Computed values

tetragonal Al₂As₇B₃Ga₂ [I4̄m2, No. 119], +2.4% [100] uniaxial strain / PET-MAD-S 1.6 (machine-learned potential) / ΔE vs. the undeformed cell 4.986 meV per atom / uniaxial stress (tension positive) 3.485 GPa
hexagonal Se₄SnW [P6̄m2, No. 187], (0001)-plane biaxial strain: +2.4%, cell clamped out of plane / rev-vdW-DF2 / computed band gap Eg 0.0 eV
orthorhombic GeIrPtSi [Pmn2₁, No. 31] / DFT (PBEsol) / average volume per atom 15 Å³ per atom
trigonal AlCu₂InO₄ [P3̄m1, No. 164] / GW (G₀W₀@PBEsol) / computed lowest direct band-gap energy E_dir 2.619 eV
trigonal BGa₃P₃Sb [P3m1, No. 156] / DFT (PBE) (remark: doubtful: it includes the strain energy of another functional's geometry) / E_form 0.0 eV per atom
tetragonal ordered MnSe₀.₂₅Te₀.₇₅ [P4mm, No. 99] / DFT-LDA (remark: not the ground state; doubtful: it includes the strain energy of another functional's geometry) / E_form 0.0 eV per atom
tetragonal ordered Zr₀.₅Ti₀.₅O₂ [P4̄m2, No. 115] / DFT (PBE) (remark: doubtful) / CBM effective mass 1.06 mₑ
Janus SSeSn / PBEsol+D3 / CBM effective mass 0.28 mₑ
hexagonal FeIn₂MnO₆ [P6̄m2, No. 187], (0001)-plane biaxial strain: +3%, cell clamped out of plane / DFT (PBEsol) / average nearest-neighbor distance 2.026 Å / shortest bond length from Mn to its first coordination sphere 1.910 Å / largest Mn–ligand distance in the first coordination shell 1.992 Å
Nb3Mo2CN4 [Amm2], +1.5% biaxial strain in the (001) plane / SevenNet-0 (machine-learned potential) / average volume per atom 11 Å³ per atom
cubic Cl₆Cs₂Ti [Fm3̄m, No. 225], under 4.5 GPa pressure / PET-OMat-S+D3(BJ) (machine-learned potential) (remark: without LO-TO splitting) / ω_max(Γ) 337 cm⁻¹
cubic MoRu₃ [Pm3̄m, No. 221] / r2SCAN+rVV10 / computed band gap Eg 0.0 eV
zinc blende MgTe / r2SCAN+D3(BJ) / average volume per atom 33 Å³ per atom; vs expt.: MgTe (P63mc): volume = 33.00 Å³/atom (diffraction)
tetragonal ordered Cd₀.₅Zn₀.₅Se [P4̄m2, No. 115] / DFT (PBE) / lowest q = 0 optical phonon frequency ν_opt (minus sign if imaginary) 52.21 cm⁻¹
Mg3PAs [Pmm2] / r2SCAN+D3(BJ) (remark: doubtful) / hole effective mass mh* harmonically averaged over directions 0.418 mₑ
L12 Pd3Fe [Pm-3m] / SCAN / density of states N(E) averaged over approximately EF ± 0.2 eV 0.610 states/eV per atom / average vF 3.948 10⁵ m/s / spin polarisation near the Fermi level -50.64 % / largest local magnetic moment (spin contribution) 3.523 μB; vs expt.: ordered moment = 2.73 μB (Cu3Au type, for Fe, 300 K, neutron diffraction and magnetization)
monoclinic LuO₇Si₂Y [C2, No. 5], (001)-plane biaxial strain: -2.25%, cell clamped out of plane / DFT (PBE) / CBM effective mass 0.50 mₑ
orthorhombic ordered Ga₀.₂Al₀.₈Sb [Imm2, No. 44] / DFT-LDA / E_form -0.2 eV per atom
PbGa [I-4m2] / r2SCAN meta-GGA / computed band gap Eg 0.0 eV
Cd5SeTe4 [I4/mmm], +1% uniaxial strain along [110] / DFT-LDA / density of states N(E) averaged over approximately EF ± 0.2 eV 0.446 states/eV per atom
Pb3Hg2Te5 [C2/m], +1.2% biaxial strain in the (100) plane / r2SCAN meta-GGA / computed band gap Eg 0.0 eV
orthorhombic Ge₂O₈SiSn [Immm, No. 71], uniaxial strain ∥ [001]: +4.5%, transverse dimensions constant / PBE+D3 / hole effective mass mh* harmonically averaged over directions 1.474 mₑ
NiAlF5 [C2/m] / DFT (PBEsol) / length of lattice vector a 7.049 Å / cell parameter along the b axis 7.381 Å / c lattice constant 3.500 Å / D_calc 3.796 g/cm^3 / average nearest-neighbor distance 1.810 Å / conventional unit cell angle β 119.8 °
orthorhombic ordered Si₀.₅Ge₀.₅ [Pmna, No. 53] / GFN1-xTB (tight binding) / lowest q = 0 optical phonon frequency ν_opt (minus sign if imaginary) 65.57 cm⁻¹
PbSbS2Br [C2/m], +1% uniaxial strain along [100] / WC / hole effective mass mh* harmonically averaged over directions 0.852 mₑ / ΔE vs. the undeformed cell 0.325 meV per atom / uniaxial stress (tension positive) 0.378 GPa
tetragonal Bi₂CdPb [P4̄m2, No. 115] / DFT (PBE) (remark: without LO-TO splitting) / ω_max(Γ) 90 cm⁻¹
cubic HfIn₃N₄ [Pm3̄m, No. 221] / GFN1-xTB (tight binding) (remark: without LO-TO splitting) / ω_max(Γ) 310 cm⁻¹
NbWSSe3 [P3m1] / PBE+D3(BJ) / computed band gap Eg 0.0 eV
monoclinic GeSi₂ [Cm, No. 8] / DFT (PBEsol) / E_form 0.0 eV per atom
HfPtTe4 [P2/m] / rev-vdW-DF2 / average volume per atom 28 Å³ per atom
hexagonal CoRh [P6₃/mmc, No. 194] / MACE-MPA-0 (machine-learned potential) / average volume per atom 13 Å³ per atom
GaP, under 3 GPa pressure / DFT (PBEsol) / CBM effective mass 0.31 mₑ; vs expt.: GaP (F-43m): electron mass = 0.25 m_e (n-type, cyclotron mass, B along [100], pulsed-field cyclotron resonance)